formula, symmetry, case, experiment, functional, remark, result
monoclinic As2Nb, C2/m, initialized in the C2/m phase, "volume = 18.01 Å³/atom (295 K, diffraction)", PET-OMat-S (machine-learned potential), -, V/N 18.6 Å³ per atom
trigonal HfMo3N6W2, P-3m1, at 2 gigapascals, -, DFT (PBEsol), -, dilatation ΔV/V -0.547 %
Y2ScAlN4, P2/m, -, -, DFT (PBEsol), without LO-TO splitting, maximum zone-center phonon frequency (no LO-TO splitting) 638 cm⁻¹
ilmenite CdSnO3, R-3, -, -, DFT (r2SCAN), doubtful: it includes the strain energy of another functional's geometry, formation energy from the elements -1.70 eV atom⁻¹
hexagonal GeOS4Ta3, P-6m2, -, -, DFT (PBE), -, formation energy from the elements -0.39 eV atom⁻¹
rhombohedral FeMg3S8, R-3, -, -, PET-OMat-S (machine-learned potential), -, lowest zone-center optical phonon frequency (negative if imaginary) 115.9 cm⁻¹
hexagonal AgCuInNi3, P-6m2, at 2.5 gigapascals, -, vdW-DF, -, DOS near E_F (about ±0.2 eV) 0.723 states/eV per atom
GeSSe2Sn3Te, -, "2D form, cell parameters taken from Pb3GeSSe2Te", -, PBE+rVV10L, doubtful, ionization energy 4.67 eV
Ta2MoTiSi4, Pmm2, -, -, PET-OMAD-S (machine-learned potential), without LO-TO splitting, maximum zone-center phonon frequency (no LO-TO splitting) 427 cm⁻¹
RhCo3, Cmmm, +1.5% shear strain between [001] and [010], -, DFT (PBE), -, ⟨d_NN⟩ 2.483 Å; shortest Rh–neighbor distance in the first coordination shell 2.558 Å; longest Rh bond length in the first coordination shell 2.599 Å
tetragonal BaSi4Sr, I-4m2, (001) plane strained biaxially by -0.75%, -, PET-OMAD-S (machine-learned potential), -, total energy per atom referenced to zero strain 0.841 meV per atom; average in-plane stress (tensile positive) -0.791 GPa
orthorhombic BaO6PbZr2, Pmm2, uniaxial [001] strain of +0.5%, -, DFT (PBEsol), -, electron band mass 0.61 m₀